DFT results

1. V3CuN (Pm-3m), with the lattice vectors of Co3CuN: HSE06 density of states N(E) averaged over approximately E_F ± 0.2 eV 0.555 states/eV per atom
2. La4Au3Li (P4/mmm): r²SCAN (remark: without LO-TO splitting) highest optical phonon frequency at Γ 278 cm-1
3. ordered Mg0.8Zn0.2S0.8Se0.2 (R3m): TASK conduction-band effective mass 0.27 m₀
4. MgZrPd2 (Fm-3m): SevenNet-0 (machine-learned potential) lowest zone-center optical phonon frequency (negative if imaginary) 58.77 cm-1
5. In2Ga4AlP7 (Imm2): LDA conduction-band effective mass 0.10 m₀
6. CaB2C2 (I4/mcm): PBEsol+D3(BJ) mean atomic volume 10 Å^3/atom
7. L12 TiPd3, under biaxial strain of +1.5% in the (111) plane: MEAM (force field) total energy per atom referenced to zero strain 5.608 meV atom⁻¹, mean in-plane normal stress in the tension-positive convention 3.860 GPa
8. NaK2OCl (P4/mbm): LDA calculated band-gap energy 1.2 eV
9. AgZrSe2 (P-3m1): HSE06 density of states N(E) averaged over approximately E_F ± 0.2 eV 0.361 states/eV per atom, average Fermi velocity 5.844 10⁵ m/s, polycrystalline shear modulus in the Voigt-Reuss-Hill approximation 24.12 GPa, E_Hill 65.30 GPa, elastic stiffness c11 120.0 GPa, elastic stiffness c12 51.07 GPa
10. BaPbS2 (Pm): r²SCAN ρ 5.497 g/cm³, average nearest-neighbor distance 2.870 Å, unit cell dimension a 4.496 Å, unit cell dimension b 4.376 Å, lattice parameter c 6.276 Å, β angle of the conventional unit cell 91.07 °
11. ZrTiZnIn (P4mm): TPSS mean atomic volume 18 Å^3/atom
12. MgMnNi4Au2N2 (I4/mmm): OFR2 (remark: not the ground state) total magnetic moment per atom 0.4 μ_B/atom
13. TiCuAl6 (P4/mmm): EAM (force field) K_0 79 GPa
14. LaY3Te4F4 (P2/m): PBEsol elastic Debye temperature θ_D 217.1 K
15. GaBP2 (P-4m2), under uniaxial strain of +1% in the [001] direction, other dimensions fixed: HSE06 calculated direct band gap 1.559 eV
16. Ca2AgAs (Fm-3m): PET-MAD-S 1.6 (machine-learned potential) K_0 44 GPa
17. Cs2BeO2 (I4/mmm): HSEsol calculated band-gap energy 4.2 eV
18. Li2CdF6 (Fm-3m): LDA lowest zone-center optical phonon frequency (negative if imaginary) -224.7 cm-1
19. CdSiP2 (I-42d), -0.5% biaxial strain in the (001) plane: PBEsol mean atomic volume 21 Å^3/atom
20. bismuth tantalate (Cmc21): r²SCAN mean atomic volume 14 Å^3/atom; vs measured: BiTaO4 (Pnna): volume 13.72 Å³/atom (diffraction)
21. TaNb2Au3 (P4/mmm): PBEsol lowest zone-center optical phonon frequency (negative if imaginary) 66.78 cm-1, phonon contribution to the basal-plane electrical resistivity at 300 K 11.90 micro-ohm cm, c-axis electron-phonon resistivity at 300 K 25.72 micro-ohm cm, electron-phonon coupling constant λ 0.589, conduction-electron mean free path at 300 K 5.899 nm
22. rutile vanadium dioxide (P42/mnm): PBEsol mean atomic volume 10 Å^3/atom; vs measured: volume 9.77 Å³/atom (diffraction)
23. Pt2Te2ClF3 (P1): DD-r²SCANH calculated direct band gap 2.384 eV
24. Mg3TiAg4 (P4/mmm): PBEsol+DMFT largest paramagnetic-state d-shell local moment at long times 0.706 Bohr magnetons, maximum instantaneous local moment of a d shell 1.876 Bohr magnetons, quasiparticle mass enhancement factor m*/m_b 1.383
25. Ti3Rh (Pm-3m): TASK density of states N(E) averaged over approximately E_F ± 0.2 eV 1.328 states/eV per atom, average Fermi velocity 2.782 10⁵ m/s
26. RbLiZnO2 (P3m1): MACE-MPA-0 (machine-learned potential) (remark: without LO-TO splitting) highest optical phonon frequency at Γ 494 cm-1
27. LaRu2In2C (P4/mmm): PBEsol+DMFT largest paramagnetic-state d-shell local moment at long times 0.093 Bohr magnetons, maximum instantaneous local moment of a d shell 1.500 Bohr magnetons, quasiparticle mass enhancement factor m*/m_b 1.076
28. Mg2ScIn (P4/mmm): HSE06 K_0 55 GPa
29. TiNb2Mo3 (Cmm2), under biaxial strain of +3.6% in the (100) plane: HSE06 mean atomic volume 17 Å^3/atom
30. Cs2ScInTe4 (C2): LDA conduction-band effective mass 0.47 m₀
31. Ba2Lu2O5 (P4/mmm), +3% biaxial strain in the (001) plane, other dimensions held: PBEsol total energy per atom referenced to zero strain 26.06 meV atom⁻¹, mean in-plane normal stress in the tension-positive convention 7.727 GPa
32. niobium digermanide (I4/mmm), with the lattice vectors of VGe2: mBEEF density of states N(E) averaged over approximately E_F ± 0.2 eV 0.277 states/eV per atom, average Fermi velocity 7.419 10⁵ m/s